Calculated properties

When the La-Zr-Ga-Pb compound LaZrGa2Pb2 (Amm2) is calculated with PET-OMat-S (machine-learned potential), the G_H is 29.66 GPa and the polycrystalline Young's modulus (Hill) is 74.98 GPa. When SnSi11 (P3m1) (on the lattice of GeSi11) is calculated with GFN1-xTB (tight binding), the electronic density of states near the Fermi level (within about 0.4 eV) is 0.104 states/eV per atom. We ran HSE06 on Pb2TiRuO6 (Pmm2) (-0.8% biaxial strain in the (001) plane) and found that its magnetization M is 0.2 μ_B/atom. When galena (lead(II) sulfide) (Fm-3m) (+2.4% shear strain between [001] and [110]) is calculated with optB86b-vdW, the lowest zone-center optical phonon frequency (negative if imaginary) is 75.81 cm^-1. We ran PBE+D4 on MgSiN2 (magnesium silicon nitride) (R-3m) and found that its mean atomic volume is 8 Å3/atom. When GeO8SiSn2 (C2) (+3% uniaxial strain along [100]) is calculated with HSE06@PBE, the calculated smallest valence-to-conduction band gap at the same k-point is 4.479 eV. We ran PBEsol on Ru2SnSi (ruthenium tin silicide) (P2_1) and found that its density is 9.647 g/cm^3, its nearest-neighbor distance averaged over all atoms is 2.470 Å, its lattice parameter a is 4.885 Å, its cell length b is 4.959 Å, its lattice parameter c is 4.967 Å and its cell angle beta (conventional cell) is 93.32 °. We ran PBEsol on Ti2PtNiSi2 (titanium platinum nickel silicide) (Pmn2_1) (+1.5% biaxial strain in the (010) plane) and found that its mean atomic volume is 14 Å3/atom. We ran PET-OMAD-S (machine-learned potential) on B2GaInN4 (P3m1) and found that its G_H is 77.84 GPa, its polycrystalline Young's modulus (Hill) is 208.5 GPa, its elastic stiffness constant C11 is 269.1 GPa, its elastic stiffness constant C12 is 200.2 GPa, its elastic stiffness constant C13 is 110.8 GPa and its elastic stiffness constant C33 is 612.3 GPa. We ran PBEsol on Hg5STe4 (R3m) (remark: doubtful) and found that its electronic density of states near the Fermi level (within about 0.2 eV) is 0.035 states/eV per atom. We ran SevenNet-0 (machine-learned potential) on the Fe-Pt-Ni compound Fe7Pt8Ni (Cmmm) and found that its formation energy per atom is -0.2 eV per atom. When Ge3O8RbV (Cm) is calculated with PBE+U, the mean atomic volume is 12 Å3/atom. When Hg2S3TeZn2 (P3m1) is calculated with PET-OMat-S (machine-learned potential), the mean atomic volume is 26 Å3/atom. When Al3As2P (I-4m2) is calculated with PET-MAD-S 1.6+D3(BJ) (machine-learned potential), the mean atomic volume is 22 Å3/atom. We ran PBEsol on Ta3WC4 (tantalum tungsten carbide) (R-3m) (at 5 GPa) and found that its volume strain ε_V is -1.354 %. We ran PBEsol on ScInN2 (scandium indium nitride) (Pmm2) (-1.5% biaxial strain in the (001) plane) and found that its average electron effective mass is 0.41 m0. We ran PBEsol on InAl2P3 (indium aluminum phosphide) (P3m1) and found that its lattice parameter a is 3.962 Å, its lattice parameter c is 9.718 Å, its density is 3.290 g/cm^3 and its nearest-neighbor distance averaged over all atoms is 2.390 Å. When L12 trinickel aluminide is calculated with vdW-DF (remark: without LO-TO splitting), the highest phonon wavenumber at q = 0 (without LO–TO splitting) is 305 cm^-1. We ran CHGNet 0.3.0+D3(BJ) (machine-learned potential) on Ba3Cd2As4 (C2/m) and found that its mean atomic volume is 29 Å3/atom. Experimentally, it has a volume of 29.56 Å³/atom (296 K, diffraction). When GaAlP2 (gallium aluminum phosphide) (R3m) (-3.6% biaxial strain in the (0001) plane) is calculated with PBEsol (remark: without LO-TO splitting), the highest phonon wavenumber at q = 0 (without LO–TO splitting) is 470 cm^-1. When Nb2MoVO8 (niobium molybdenum vanadium oxide) (Pm) is calculated with PBE (remark: doubtful: it includes the strain energy of another functional's geometry), the formation energy per atom is -2.3 eV per atom. When SSeSn2 (P4/mmm) is calculated with PBEsol, the mean atomic volume is 25 Å3/atom. We ran LDA on zincblende cadmium sulphide (F-43m) (at 8 GPa) and found that its calculated smallest valence-to-conduction band gap at the same k-point is 1.116 eV. Measurements on CdS (sphalerite, F-43m) at ambient pressure find a band gap of 2.42 eV (298 K). When cubic perovskite MoO3Pb is calculated with PBEsol+U, the mean atomic volume is 13 Å3/atom.